Co₄CP [Fddd] was studied in HSE06 hybrid DFT, where its theoretical band gap equals 0.00 eV.
TiCr₅In₂ [P4̄m2] was studied in PET-OMat-S (machine-learned potential), where its bulk modulus equals 105 GPa.
Within SCAN, Ag₂MgSiO₄ [I4̄] (at 2 GPa) (remark: doubtful) is found to have a harmonic average of the effective mass of holes over crystal directions of 2.375 m₀.
Within SevenNet-l3i5 (machine-learned potential), MnNi₆Zn [P4/mmm] is found to have an elastic tensor component C44 of 100.1 GPa, a VRH Poisson's ratio of 0.313, a polycrystalline P-wave velocity of 5.450 km/s, an isotropic aggregate V_S of 2.841 km/s and a θ_D^el of 423.6 K.
TiTaNbCo [F4̄3m] was studied in DFT (PBEsol), where its E_f equals -0.09 eV/atom.
Within vdW-DF-C09, hexagonal HgO ((101̄0) in-plane biaxial strain of -0.75%) (remark: doubtful) is found to have a harmonic average of the effective mass of holes over crystal directions of 1.012 m₀.
Within r2SCAN meta-GGA, Pb₂ZnMoO₆ [I4/m] is found to have an E_f of -1.72 eV/atom.
Within HSE06+D3(BJ), Fe₂WMoS₈ [Imm2] is found to have a magnetization M of 0.33 μB per atom.
Y₂BiO₂ [I4/mmm] (uniaxial [100] strain of +2.4%) was studied in SCAN, where its electronic density of states near the Fermi level (within about 0.2 eV) equals 0.117 states/eV per atom.
Within DFT-LDA, WPt₂Co [Cmcm] is found to have an average volume per atom of 13.6 Å³/atom.
Within PET-OMat-S (machine-learned potential), cubic WSnO₄ is found to have an average volume per atom of 18.5 Å³/atom. In experiments on WSnO4 (Pnna), the volume is 13.65 Å³/atom (diffraction).
Within r2SCAN+rVV10, LiMgBN₂ [I4̄m2] is found to have an electron effective mass of 0.47 m₀.